ZrSiO4 (#216), -1.5% biaxial strain in the (110) plane by GGA-PBEsol (remark: without LO-TO splitting) -> highest Γ-point phonon frequency 1060 cm⁻¹; vs experiment: unstrained ZrSiO4 (zircon, tetragonal, I41/amd): highest zone-centre phonon = 1008 cm⁻¹ (Raman spectroscopy)
cubic GeTe (#225) by DFT-LDA -> enthalpy of formation -0.1 eV/atom; vs experiment: GeTe (R3m): formation enthalpy = -32.64 kJ/mol, or -0.16912 eV/atom (298 K)